GaSc3O6 (space group R-3, no. 148), temperature: 300 / Boltzmann equation in the hybrid HSE06 / mean lattice thermal conductivity at 300 K by the Boltzmann equation in HSE06: 12.35 W/(m K) / lattice thermal conductivity in HSE06 at 300 K in the worst direction: 11.71 W/(m K) / ratio of the best direction's lattice thermal conductivity to the worst's at 300 K by the Boltzmann equation in HSE06: 1.08 / mean width of the phonons, as a share of their frequency, at 300 K by the Boltzmann equation in HSE06: 1.59 % / share of the lattice thermal conductivity that is tunnelling between modes at 300 K by the Boltzmann equation in HSE06: 6.54 %
Al2Ca3As4 (space group C2/c, no. 15), temperature: 300 / Boltzmann equation in the hybrid HSE06 / mean lattice thermal conductivity at 300 K by the Boltzmann equation in HSE06: 1.95 W/(m K) / lattice thermal conductivity in its worst direction at 300 K by the Boltzmann equation in HSE06: 1.53 W/(m K) / ratio of the best direction's lattice thermal conductivity to the worst's at 300 K by the Boltzmann equation in HSE06: 1.44 / mean width of the phonons, as a share of their frequency, at 300 K by the Boltzmann equation in HSE06: 1.90 % / share of the lattice thermal conductivity that is tunnelling between modes at 300 K by the Boltzmann equation in HSE06: 12.93 %
ZrGaSe (space group P4/nmm, no. 129), temperature: 300, grain: 1 / Boltzmann equation in the hybrid HSE06 (remark: without scattering by electrons; metallic, and in good metals electrons carry most of the heat; the lattice part leaves out scattering by electrons, so may be too high) / mean lattice thermal conductivity at 300 K by the Boltzmann equation in HSE06: 10.94 W/(m K) / lattice thermal conductivity in its worst direction at 300 K by the Boltzmann equation in HSE06: 5.17 W/(m K) / ratio of the best direction's lattice thermal conductivity to the worst's at 300 K by the Boltzmann equation in HSE06: 2.67 / mean lattice thermal conductivity in grains of 1 nm at 300 K by the Boltzmann equation in HSE06: 0.990 W/(m K)
Cu2ZnSnTe3Se (space group Cm), temperature: 300 / Boltzmann equation in the hybrid HSE06 / mean lattice thermal conductivity at 300 K by the Boltzmann equation in HSE06: 6.39 W/(m K) / lattice thermal conductivity in its worst direction at 300 K by the Boltzmann equation in HSE06: 5.66 W/(m K) / ratio of the best direction's lattice thermal conductivity to the worst's at 300 K by the Boltzmann equation in HSE06: 1.20 / mean width of the phonons, as a share of their frequency, at 300 K by the Boltzmann equation in HSE06: 1.71 % / share of the lattice thermal conductivity that is tunnelling between modes at 300 K by the Boltzmann equation in HSE06: 1.48 %
α-V2Cu3O8 (space group P-1, no. 2), temperature: 300 / Boltzmann equation in the hybrid HSE06 (remark: without scattering by spins) / mean lattice thermal conductivity at 300 K by the Boltzmann equation in HSE06: 6.57 W/(m K) / lattice thermal conductivity in its worst direction at 300 K by the Boltzmann equation in HSE06: 2.10 W/(m K) / ratio of the best direction's lattice thermal conductivity to the worst's at 300 K by the Boltzmann equation in HSE06: 5.26
MoTeSe (space group P-3m1, no. 164), temperature: 300 / Boltzmann equation in the hybrid HSE06+D3 / mean lattice thermal conductivity at 300 K by the Boltzmann equation in HSE06: 23.78 W/(m K) / lattice thermal conductivity in its worst direction at 300 K by the Boltzmann equation in HSE06: 3.98 W/(m K) / ratio of the best direction's lattice thermal conductivity to the worst's at 300 K by the Boltzmann equation in HSE06: 8.46 / mean width of the phonons, as a share of their frequency, at 300 K by the Boltzmann equation in HSE06: 0.28 % / share of the lattice thermal conductivity that is tunnelling between modes at 300 K by the Boltzmann equation in HSE06: 0.14 %
Al4GaSb5 (space group I-4, no. 82), temperature: 300 / Boltzmann equation in the hybrid HSE06 / mean lattice thermal conductivity at 300 K by the Boltzmann equation in HSE06: 41.00 W/(m K) / lattice thermal conductivity in its worst direction at 300 K by the Boltzmann equation in HSE06: 39.90 W/(m K) / ratio of the best direction's lattice thermal conductivity to the worst's at 300 K by the Boltzmann equation in HSE06: 1.04 / mean width of the phonons, as a share of their frequency, in HSE06 at 300 K: 0.3 % / share of the lattice thermal conductivity that is tunnelling between modes at 300 K by the Boltzmann equation in HSE06: 0.20 %
Ga4CdAs4S (space group R3m, no. 160), temperature: 300 / Boltzmann equation in the hybrid HSE06 / mean lattice thermal conductivity at 300 K by the Boltzmann equation in HSE06: 17.00 W/(m K) / lattice thermal conductivity in its worst direction at 300 K by the Boltzmann equation in HSE06: 10.24 W/(m K) / ratio of the best direction's lattice thermal conductivity to the worst's at 300 K by the Boltzmann equation in HSE06: 1.99 / mean width of the phonons, as a share of their frequency, at 300 K by the Boltzmann equation in HSE06: 0.68 % / share of the lattice thermal conductivity that is tunnelling between modes at 300 K by the Boltzmann equation in HSE06: 0.63 %
InSiS3 (space group P-31m), temperature: 300, grain: 100 / Boltzmann equation in the hybrid HSE06+D3 / mean lattice thermal conductivity at 300 K by the Boltzmann equation in HSE06: 5.49 W/(m K) / lattice thermal conductivity in its worst direction at 300 K by the Boltzmann equation in HSE06: 2.74 W/(m K) / ratio of the best direction's lattice thermal conductivity to the worst's at 300 K by the Boltzmann equation in HSE06: 2.51 / mean width of the phonons, as a share of their frequency, at 300 K by the Boltzmann equation in HSE06: 1.97 % / share of the lattice thermal conductivity that is tunnelling between modes at 300 K by the Boltzmann equation in HSE06: 2.93 % / mean lattice thermal conductivity in grains of 100 nm at 300 K by the Boltzmann equation in HSE06: 2.89 W/(m K)
Pt3SrO6 (space group Cmmm, no. 65), temperature: 300 / Boltzmann equation in the hybrid HSE06 / mean lattice thermal conductivity at 300 K by the Boltzmann equation in HSE06: 50.47 W/(m K) / lattice thermal conductivity in its worst direction at 300 K by the Boltzmann equation in HSE06: 45.61 W/(m K) / ratio of the best direction's lattice thermal conductivity to the worst's at 300 K by the Boltzmann equation in HSE06: 1.28 / mean width of the phonons, as a share of their frequency, at 300 K by the Boltzmann equation in HSE06: 0.42 % / share of the lattice thermal conductivity that is tunnelling between modes at 300 K by the Boltzmann equation in HSE06: 0.30 %
beta-InSe, temperature: 300 / Boltzmann equation in the hybrid HSE06+D3 / mean lattice thermal conductivity at 300 K by the Boltzmann equation in HSE06: 7.37 W/(m K) / lattice thermal conductivity in its worst direction at 300 K by the Boltzmann equation in HSE06: 2.10 W/(m K) / ratio of the best direction's lattice thermal conductivity to the worst's at 300 K by the Boltzmann equation in HSE06: 4.76 / mean width of the phonons, as a share of their frequency, at 300 K by the Boltzmann equation in HSE06: 0.89 % / share of the lattice thermal conductivity that is tunnelling between modes at 300 K by the Boltzmann equation in HSE06: 0.64 % [measured: InSe (R3m): thermal conductivity = 8.5 W/(m K) (in the basal plane, 295 K, beam-offset time-domain thermoreflectance)]
HgMgTe2 (space group R3m, no. 160), temperature: 300 / Boltzmann equation in the hybrid HSE06 / mean lattice thermal conductivity at 300 K by the Boltzmann equation in HSE06: 2.53 W/(m K) / lattice thermal conductivity in its worst direction at 300 K by the Boltzmann equation in HSE06: 2.03 W/(m K) / ratio of the best direction's lattice thermal conductivity to the worst's at 300 K by the Boltzmann equation in HSE06: 1.36 / mean width of the phonons, as a share of their frequency, at 300 K by the Boltzmann equation in HSE06: 3.99 % / share of the lattice thermal conductivity that is tunnelling between modes at 300 K by the Boltzmann equation in HSE06: 2.78 %
Sr6HfO8 (space group Fm-3m), temperature: 300 / Boltzmann equation in the hybrid HSE06 / mean lattice thermal conductivity at 300 K by the Boltzmann equation in HSE06: 4.51 W/(m K) / lattice thermal conductivity in its worst direction at 300 K by the Boltzmann equation in HSE06: 4.51 W/(m K) / ratio of the best direction's lattice thermal conductivity to the worst's at 300 K by the Boltzmann equation in HSE06: 1.00 / mean width of the phonons, as a share of their frequency, at 300 K by the Boltzmann equation in HSE06: 2.79 % / share of the lattice thermal conductivity that is tunnelling between modes at 300 K by the Boltzmann equation in HSE06: 7.36 %
CuAu-type GaCuTe2, temperature: 300 / Boltzmann equation in the hybrid HSE06 / mean lattice thermal conductivity at 300 K by the Boltzmann equation in HSE06: 11.60 W/(m K) / lattice thermal conductivity in its worst direction at 300 K by the Boltzmann equation in HSE06: 9.59 W/(m K) / ratio of the best direction's lattice thermal conductivity to the worst's at 300 K by the Boltzmann equation in HSE06: 1.31 / mean width of the phonons, as a share of their frequency, at 300 K by the Boltzmann equation in HSE06: 1.02 % / share of the lattice thermal conductivity that is tunnelling between modes at 300 K by the Boltzmann equation in HSE06: 0.32 % [measured: GaCuTe2 (I-42d): thermal conductivity = 7.4 W/(m K) (300 K)]
CuAl3P2Se2 (space group P-4m2), temperature: 300, grain: 1 / Boltzmann equation in the hybrid HSE06 / mean lattice thermal conductivity at 300 K by the Boltzmann equation in HSE06: 8.58 W/(m K) / lattice thermal conductivity in its worst direction at 300 K by the Boltzmann equation in HSE06: 4.27 W/(m K) / ratio of the best direction's lattice thermal conductivity to the worst's at 300 K by the Boltzmann equation in HSE06: 2.51 / mean width of the phonons, as a share of their frequency, at 300 K by the Boltzmann equation in HSE06: 1.11 % / share of the lattice thermal conductivity that is tunnelling between modes at 300 K by the Boltzmann equation in HSE06: 1.19 % / mean lattice thermal conductivity in grains of 1 nm at 300 K by the Boltzmann equation in HSE06: 0.682 W/(m K)
SnBeAg2Te4 (space group I-42m, no. 121), temperature: 300 / Boltzmann equation in the hybrid HSE06 / mean lattice thermal conductivity at 300 K by the Boltzmann equation in HSE06: 2.30 W/(m K) / lattice thermal conductivity in its worst direction at 300 K by the Boltzmann equation in HSE06: 1.80 W/(m K) / ratio of the best direction's lattice thermal conductivity to the worst's at 300 K by the Boltzmann equation in HSE06: 1.42 / mean width of the phonons, as a share of their frequency, at 300 K by the Boltzmann equation in HSE06: 2.73 % / share of the lattice thermal conductivity that is tunnelling between modes at 300 K by the Boltzmann equation in HSE06: 3.88 %
inverse spinel SnMg2O4 (space group Imma, no. 74), temperature: 300 / Boltzmann equation in the hybrid HSE06 / mean lattice thermal conductivity at 300 K by the Boltzmann equation in HSE06: 22.80 W/(m K) / lattice thermal conductivity in its worst direction at 300 K by the Boltzmann equation in HSE06: 19.72 W/(m K) / ratio of the best direction's lattice thermal conductivity to the worst's at 300 K by the Boltzmann equation in HSE06: 1.43 / mean width of the phonons, as a share of their frequency, at 300 K by the Boltzmann equation in HSE06: 0.91 % / share of the lattice thermal conductivity that is tunnelling between modes at 300 K by the Boltzmann equation in HSE06: 1.67 %
BiAc3O7 (space group Cmcm, no. 63), temperature: 300 / Boltzmann equation in the hybrid HSE06 / mean lattice thermal conductivity at 300 K by the Boltzmann equation in HSE06: 2.25 W/(m K) / lattice thermal conductivity in its worst direction at 300 K by the Boltzmann equation in HSE06: 1.72 W/(m K) / ratio of the best direction's lattice thermal conductivity to the worst's at 300 K by the Boltzmann equation in HSE06: 1.74 / mean width of the phonons, as a share of their frequency, at 300 K by the Boltzmann equation in HSE06: 5.38 % / share of the lattice thermal conductivity that is tunnelling between modes at 300 K by the Boltzmann equation in HSE06: 18.10 %
Na2Sb4O11 (space group R-3c, no. 167), temperature: 300 / Boltzmann equation in the hybrid HSE06 / mean lattice thermal conductivity at 300 K by the Boltzmann equation in HSE06: 3.86 W/(m K) / lattice thermal conductivity in its worst direction at 300 K by the Boltzmann equation in HSE06: 3.30 W/(m K) / ratio of the best direction's lattice thermal conductivity to the worst's at 300 K by the Boltzmann equation in HSE06: 1.51 / mean width of the phonons, as a share of their frequency, at 300 K by the Boltzmann equation in HSE06: 2.32 % / share of the lattice thermal conductivity that is tunnelling between modes at 300 K by the Boltzmann equation in HSE06: 14.78 %
huntite-type LaSc3B4O12, temperature: 300 / Boltzmann equation in the hybrid HSE06 / mean lattice thermal conductivity at 300 K by the Boltzmann equation in HSE06: 3.48 W/(m K) / lattice thermal conductivity in its worst direction at 300 K by the Boltzmann equation in HSE06: 3.43 W/(m K) / ratio of the best direction's lattice thermal conductivity to the worst's at 300 K by the Boltzmann equation in HSE06: 1.05 / mean width of the phonons, as a share of their frequency, at 300 K by the Boltzmann equation in HSE06: 2.07 % / share of the lattice thermal conductivity that is tunnelling between modes at 300 K by the Boltzmann equation in HSE06: 16.77 % [measured: LaSc3B4O12 (monoclinic, C2/c): thermal conductivity = 3.2 W/(m K) (single crystal, 300 K, undoped)]
smithsonite (ZnCO3), temperature: 300 / Boltzmann equation in the hybrid HSE06 / mean lattice thermal conductivity at 300 K by the Boltzmann equation in HSE06: 4.24 W/(m K) / lattice thermal conductivity in its worst direction at 300 K by the Boltzmann equation in HSE06: 4.19 W/(m K) / ratio of the best direction's lattice thermal conductivity to the worst's at 300 K by the Boltzmann equation in HSE06: 1.03 / mean width of the phonons, as a share of their frequency, at 300 K by the Boltzmann equation in HSE06: 2.74 % / share of the lattice thermal conductivity that is tunnelling between modes at 300 K by the Boltzmann equation in HSE06: 8.34 % [measured: thermal conductivity = 3.43 W/(m K) (polycrystal, 97% dense, 308 K, steady state)]
PtCaTeO6 (space group P312, no. 149), temperature: 300 / Boltzmann equation in the hybrid HSE06 / mean lattice thermal conductivity at 300 K by the Boltzmann equation in HSE06: 15.83 W/(m K) / lattice thermal conductivity in its worst direction at 300 K by the Boltzmann equation in HSE06: 5.11 W/(m K) / ratio of the best direction's lattice thermal conductivity to the worst's at 300 K by the Boltzmann equation in HSE06: 4.15 / mean width of the phonons, as a share of their frequency, at 300 K by the Boltzmann equation in HSE06: 0.65 % / share of the lattice thermal conductivity that is tunnelling between modes at 300 K by the Boltzmann equation in HSE06: 0.83 %
Ga2GeTe (space group I-42d), temperature: 300 / Boltzmann equation in the hybrid HSE06 / mean lattice thermal conductivity at 300 K by the Boltzmann equation in HSE06: 9.43 W/(m K) / lattice thermal conductivity in its worst direction at 300 K by the Boltzmann equation in HSE06: 8.80 W/(m K) / ratio of the best direction's lattice thermal conductivity to the worst's at 300 K by the Boltzmann equation in HSE06: 1.11 / mean width of the phonons, as a share of their frequency, at 300 K by the Boltzmann equation in HSE06: 0.95 % / share of the lattice thermal conductivity that is tunnelling between modes at 300 K by the Boltzmann equation in HSE06: 1.47 %
Ge3P4 (space group P-43m, no. 215), temperature: 300 / Boltzmann equation in the hybrid HSE06 / mean lattice thermal conductivity at 300 K by the Boltzmann equation in HSE06: 24.67 W/(m K) / lattice thermal conductivity in its worst direction at 300 K by the Boltzmann equation in HSE06: 24.67 W/(m K) / ratio of the best direction's lattice thermal conductivity to the worst's at 300 K by the Boltzmann equation in HSE06: 1.00 / mean width of the phonons, as a share of their frequency, at 300 K by the Boltzmann equation in HSE06: 0.28 % / share of the lattice thermal conductivity that is tunnelling between modes at 300 K by the Boltzmann equation in HSE06: 0.54 %